{"compound": "InCrHf2Se6", "space_group": "R-3", "method": "r2SCAN meta-GGA", "remark": "the magnetic order is undecided", "largest atom-resolved magnetic moment [μB]": 2.91, "volume magnetization μ0M [T]": 0.12, "min(E_non-FM) − EFM [meV per magnetic atom]": 0.0}
{"compound": "lead metagermanate", "space_group": "R-3", "observed": "PbGeO3 (P2/c): volume = 15.95 Å³/atom (diffraction)", "method": "HSE06 hybrid DFT", "atomic volume [Å3/atom]": 17.6}
{"compound": "K2SrCu", "space_group": "P-3m1", "method": "r2SCAN meta-GGA", "ΔHf [eV/atom]": -0.01}
{"compound": "CsRb2BiO4", "space_group": "Pmn21", "method": "r2SCAN meta-GGA", "net magnetization [μ_B/atom]": 0.00}
{"compound": "SrMg4Zn", "space_group": "Cmcm", "method": "r2SCAN meta-GGA", "mass density [g/cc]": 2.74, "cohesive energy Ec [eV/atom]": 1.78, "electronic DOS g(EF) [per eV per atom]": 0.37}
{"compound": "ReRh2", "space_group": "Cmcm", "method": "r2SCAN meta-GGA", "mass density [g/cc]": 15.64, "energy above the convex hull of competing phases [meV atom⁻¹]": -33, "cohesive energy Ec [eV/atom]": 6.33, "electronic DOS g(EF) [per eV per atom]": 0.73}
{"compound": "MgRhH", "space_group": "P4/mmm", "method": "r2SCAN meta-GGA", "electrical resistivity of a square nanowire 8 nm wide at 300 K (r2SCAN) [μΩ·cm]": 8.1}
{"compound": "TlGe2SbSe6", "space_group": "P1", "method": "r2SCAN+rVV10", "calculated smallest direct band-gap energy Eg,dir [eV]": 1.53}